When H₂MoO₃Cl₂ in Pmn2₁ is calculated with rev-vdW-DF2, the unit-cell parameter a is 9.092 Å, the lattice parameter b is 3.866 Å and the unit cell dimension c is 6.928 Å. In the lab, H2MoO3Cl2 (Pmn21) shows a = 9.23, b = 3.89, c = 6.913 Å (diffraction, on the paper's own axes).
We ran DFT (PBEsol) on the neutral Vac_S defect in NiTeS₂ in R3̄m (simulation box of 28 atoms) and found that its electronic DOS in a window of about ±0.4 eV centered on the Fermi energy is 0.615 states/eV per atom.
When ordered Mg₀.₄Hg₀.₂Zn₀.₄Se in I4̄m2 is calculated with HSE06 hybrid DFT, the ΔH_f is -0.97 eV atom⁻¹.
When an AuTiZr₂(110) slab in P4/mmm (8.8 Å thick layer) is calculated with r2SCAN meta-GGA, the average distance from each atom to its closest neighbor is 2.878 Å, the extent of the slab's atomic coordinates along the surface normal is 6.698 Å and the shortest interatomic distance is 2.788 Å.